Simulation summary

In experiments on Ta2O5 (Amm2), the band gap is 4.0 eV (powder, diffuse reflectance). HSE06 predicts that Ta₂O₅ in No. 59 has a calculated minimum vertical gap between the valence and conduction bands of 4.52 eV.